First-principles data

At the DFT (r2SCAN) level, trigonal Al2BAs3 (P3m1) (under an applied pressure of 3 GPa) shows a volume of 19 Å³ per atom. According to rVV10, La3YO4Br2I2 (I4mm) has a volume of 24 Å³ per atom. In the lab, unstrained SiS2 (I-42d) shows a volume of 21.34 Å³/atom (diffraction). According to PET-OMat-S+D3(BJ) (machine-learned potential), CdI2-type SiS2 (-1% [11-20] uniaxial strain) has a volume of 18 Å³ per atom. As measured, unstrained AuSn4 (Aea2) has a volume of 24.84 Å³/atom (diffraction). According to hybrid DFT (HSE06), eta-AuSn4 (Ccce) (-0.8% [001] uniaxial strain) has a volume of 25 Å³ per atom.